Computed values

Task: estimate the DFT-PBE result for Mg2AsI [No. 160] (under an applied pressure of 2 GPa).
Answer: atomic volume 30.2 Å^3/atom

Task: estimate the PET-OMat-S (machine-learned potential) result for In2NSb [No. 160] (+1.5% strain applied along the [11-20] axis).
Answer: atomic volume 24.7 Å^3/atom

Task: estimate the DFT-PBE result for CaCu3Ti4O12 [Im-3] (-0.75% biaxial strain in the (001) plane).
Answer: atomic volume 10.3 Å^3/atom
In the lab, unstrained CaCu3Ti4O12 (Im-3) shows a volume of 10.15 Å³/atom (diffraction).

Q: What does rev-vdW-DF2 give for Al3B5N8 [Pm]?
A: The atomic volume is 10.7 Å^3/atom.

Q: What does MACE-MPA-0 (machine-learned potential) give for hexagonal AlYO3 [No. 194]?
A: The atomic volume is 12.1 Å^3/atom.
In the lab, it shows a volume of 12.34 Å³/atom (diffraction).

Task: estimate the DFT-PBEsol result for Ag2TaW [No. 44].
Answer: atomic volume 17.0 Å^3/atom

Task: estimate the DFT-PBE result for Sc2YN3 [No. 164].
Answer: atomic volume 12.5 Å^3/atom

Q: What does DFT-PBEsol give for InAlO3 [R3c] (-1% biaxial strain in the (0001) plane)?
A: The atomic volume is 10.1 Å^3/atom.

Task: estimate the MACE-MPA-0 (machine-learned potential) result for NiMn3N [No. 115] (remark: doubtful).
Answer: atomic volume 10.6 Å^3/atom
When NiMn3N (Pm-3m) is measured, the volume is 11.74 Å³/atom (diffraction).

Task: estimate the GFN1-xTB (tight binding) result for SnSi4C5 [No. 160] ((11-20)-plane biaxial strain: +2.4%).
Answer: atomic volume 12.1 Å^3/atom

Task: estimate the DFT-PBE result for Ti2LaKO6 [No. 123] (remark: doubtful: the cells may differ in a second way, such as a distortion that only some of them made, so their differences needn't come from the stated change).
Answer: atomic volume 12.2 Å^3/atom

Q: What does DFT-PBE give for InCo2Sm6 [No. 71]?
A: The atomic volume is 26.7 Å^3/atom.